{"formula": "Ba2AuGa3Ge4", "sg": "P-4m2", "xc": "PBEsol", "density of states N(E) averaged over approximately EF ± 0.4 eV [states/eV per atom]": 0.329}
{"formula": "cubic Rb₂LaOsO₆", "sg": "Fm-3m", "case": "lanthanum-site barium (Ba_La), 1 out of 4", "xc": "r2SCAN+SOC", "density of states N(E) averaged over approximately EF ± 0.4 eV [states/eV per atom]": 0.374}
{"formula": "Fe2AlB2", "sg": "Cmmm", "xc": "TM", "density of states N(E) averaged over approximately EF ± 0.4 eV [states/eV per atom]": 0.352, "spin polarization around the Fermi energy [%]": -3.34, "highest spin moment of any atom [Bohr magnetons]": 1.346, "experimental value": "ordered moment 1.4 μB (orthorhombic AlFe2B2 type, for Fe, neutron powder diffraction)"}
{"formula": "hexagonal CaNb₆Sn₆", "sg": "P6/mmm", "case": "tin-site gallium (Ga_Sn) (site 1 of 3), 1 out of 12", "xc": "r2SCAN+SOC", "density of states N(E) averaged over approximately EF ± 0.4 eV [states/eV per atom]": 0.535}
{"formula": "tetragonal Ca₄Ga₈SnGe₃", "sg": "I4/mmm", "xc": "PBEsol", "density of states N(E) averaged over approximately EF ± 0.4 eV [states/eV per atom]": 0.423}
{"formula": "orthorhombic VMoIr₁₀", "sg": "Imm2", "xc": "r2SCAN", "density of states N(E) averaged over approximately EF ± 0.4 eV [states/eV per atom]": 0.819, "formation energy referenced to the P-62m phases of MoIr₅ and VIr₅ [meV per atom]": 0.039}
{"formula": "orthorhombic RuNi₃Al₄", "sg": "Cmmm", "xc": "HSE06", "density of states N(E) averaged over approximately EF ± 0.4 eV [states/eV per atom]": 0.299}
{"formula": "hexagonal Ti₆CuGa₂", "sg": "P-62m", "xc": "HISS", "density of states N(E) averaged over approximately EF ± 0.4 eV [states/eV per atom]": 0.681}
{"formula": "orthorhombic NiPdZn₁₀", "sg": "Imm2", "xc": "mBEEF", "density of states N(E) averaged over approximately EF ± 0.4 eV [states/eV per atom]": 0.275}
{"formula": "monoclinic La₄RhPtTe₂", "sg": "P2/m", "case": "neutral lanthanum monovacancy (V_La) (next to 2 Pt, 1 Rh and 3 Te), calculated in a cell of 32 atoms", "xc": "r2SCAN+SOC", "density of states N(E) averaged over approximately EF ± 0.4 eV [states/eV per atom]": 0.589}
{"formula": "orthorhombic AgCu₉", "sg": "Cmmm", "xc": "PBEsol", "density of states N(E) averaged over approximately EF ± 0.4 eV [states/eV per atom]": 0.284}
{"formula": "trigonal Ru₄IrNi₂", "sg": "P3m1", "xc": "r2SCAN", "density of states N(E) averaged over approximately EF ± 0.4 eV [states/eV per atom]": 1.089}
{"formula": "tetragonal Fe₂PtNiN", "sg": "P4/mmm", "xc": "vdW-DF", "density of states N(E) averaged over approximately EF ± 0.4 eV [states/eV per atom]": 0.815, "spin polarization around the Fermi energy [%]": -62.73, "highest spin moment of any atom [Bohr magnetons]": 2.701}
{"formula": "orthorhombic CsAgF₃", "sg": "Cmmm", "case": "neutral cesium monovacancy (V_Cs), calculated in a cell of 30 atoms", "xc": "optPBE-vdW", "density of states N(E) averaged over approximately EF ± 0.4 eV [states/eV per atom]": 0.249}
{"formula": "tetragonal ScMn₄Al₈", "sg": "I4/mmm", "case": "neutral aluminum monovacancy (V_Al) (14-fold site), calculated in a cell of 26 atoms", "xc": "PBEsol", "remark": "doubtful", "density of states N(E) averaged over approximately EF ± 0.4 eV [states/eV per atom]": 0.783, "spin polarization around the Fermi energy [%]": -1.24, "M_tot per cell [Bohr magnetons]": 0.471, "highest spin moment of any atom [Bohr magnetons]": 0.765}
{"formula": "triclinic Cu₁₀Sn₅Te₁₃I₂", "sg": "P1", "case": "small pair separation", "xc": "PBEsol", "remark": "doubtful: the average over energy may be far from the value at the Fermi level itself, and can even change the other way", "density of states N(E) averaged over approximately EF ± 0.4 eV [states/eV per atom]": 0.364}